Calculated properties

vdW-DF2 predicts that intermetallic NiCoPtAl₃ (P4mm) (remark: doubtful: it includes the strain energy of another functional's geometry) has a heat of formation of -0.67 eV/atom.
PBE predicts that InBP₂ (R3m) has a heat of formation of 0.14 eV/atom.
r2SCAN predicts that Cs2TaNbO6 (Pmm2) (remark: doubtful: it includes the strain energy of another functional's geometry) has a heat of formation of -2.77 eV/atom.
PBE predicts that Ca2VNbO6 (P4/mmm) has a heat of formation of -2.78 eV/atom.
PET-MAD-S 1.6 (machine-learned potential) gives ordered Ga₀.₆Al₀.₄Sb₀.₄As₀.₆ (Imm2) a heat of formation of -0.39 eV/atom.
PBE predicts that ordered Ge₀.₅Si₀.₅O₂ (Ima2) has a heat of formation of -2.15 eV/atom.
LAK gives intermetallic Fe₂PdPt₃Ni₂ (Pmmm) (remark: doubtful: it includes the strain energy of another functional's geometry) a heat of formation of -0.25 eV/atom.
PBE predicts that HfNbSi2 (Pmmm) (remark: doubtful: it includes the strain energy of another functional's geometry) has a heat of formation of -0.39 eV/atom.
PBE gives NbMoS4 (P-6m2) (remark: doubtful: it includes the strain energy of another functional's geometry) a heat of formation of -0.96 eV/atom.
MS2 gives Au₂B₃ (gold boride) (P6₃/mmc) (remark: doubtful: it includes the strain energy of another functional's geometry) a heat of formation of 0.69 eV/atom.
r2SCAN+rVV10 gives LiBaP (P-62m) (remark: doubtful: it includes the strain energy of another functional's geometry) a heat of formation of -1.00 eV/atom.
MACE-MPA-0 (machine-learned potential) gives Ba₃SnTi₂O₉ (barium tin titanium oxide) (Cmmm) a heat of formation of -2.92 eV/atom.
PBE+D3(BJ) gives TiMo₂ReS₈ (titanium molybdenum rhenium sulfide) (Pmm2) a heat of formation of -0.93 eV/atom.
PET-OMat-S (machine-learned potential) predicts that intermetallic PdMg₃ (Pm-3m) has a heat of formation of -0.35 eV/atom.
PBE+D3(BJ) gives AgCuAs₂Se₂ (Pmn2₁) (remark: doubtful: it includes the strain energy of another functional's geometry) a heat of formation of -0.01 eV/atom.
rSCAN gives BiSb (bismuth antimonide) (F-43m) a heat of formation of 0.28 eV/atom.
PBEsol predicts that ZrSiCSn (Pmm2) (remark: doubtful: it includes the strain energy of another functional's geometry) has a heat of formation of 0.31 eV/atom.
r2SCAN gives VPtTe₄ (vanadium platinum telluride) (P2/m) (remark: doubtful: it includes the strain energy of another functional's geometry) a heat of formation of -0.38 eV/atom.
r2SCAN predicts that ordered Ga₀.₅Al₀.₅P₀.₇₅As₀.₂₅ (Amm2) (remark: doubtful: it includes the strain energy of another functional's geometry) has a heat of formation of -0.60 eV/atom.
PET-OMAD-S (machine-learned potential) gives ordered Nb₀.₅Ta₀.₅Si (Amm2) a heat of formation of -0.40 eV/atom.
PBE+U gives CsK₂MnF₆ (cesium potassium manganese fluoride) (I4/mmm) a heat of formation of -2.89 eV/atom.
LDA predicts that CaReH₉ (calcium rhenium hydride) (P6₃/mmc) has a heat of formation of -0.49 eV/atom.
r2SCAN predicts that HfTi3Si2Ge2 (Pm) has a heat of formation of -0.69 eV/atom.
PBE gives ordered Mg₀.₅Cd₀.₂₅Zn₀.₂₅O (P4/mmm) a heat of formation of -1.93 eV/atom.
PET-OMAD-S (machine-learned potential) predicts that B1 YTe has a heat of formation of -1.40 eV/atom.
PBE predicts that YTaO₄ (yttrium tantalum oxide) (I-4m2) has a heat of formation of -3.20 eV/atom. When YTaO4 (M' monoclinic, P2/c) is measured, the formation enthalpy is -2067 kJ/mol, or -3.571 eV/atom (powder, 298 K, oxide melt solution calorimetry with literature oxide enthalpies).
PBEsol predicts that HfNbCo₂Si₂ (hafnium niobium cobalt silicide) (Pmc2₁) (remark: doubtful: it includes the strain energy of another functional's geometry) has a heat of formation of -0.86 eV/atom.
MACE-MPA-0 (machine-learned potential) gives La₂PtGeO₆ (R-3) a heat of formation of -2.30 eV/atom.
MACE-MPA-0 (machine-learned potential) gives Mg2ZnSSe2 (I-4m2) a heat of formation of -1.12 eV/atom.
PBE+D3(BJ) predicts that ordered In₀.₅Ga₀.₅P₀.₅As₀.₅ (R3m) has a heat of formation of -0.27 eV/atom.
rev-vdW-DF2 gives TiAl3-type TaGa₃ (remark: doubtful: it includes the strain energy of another functional's geometry) a heat of formation of -0.16 eV/atom.
PBE+D3(BJ) predicts that ZrSnS₄ (zirconium tin sulfide) (P2/m) has a heat of formation of -1.03 eV/atom.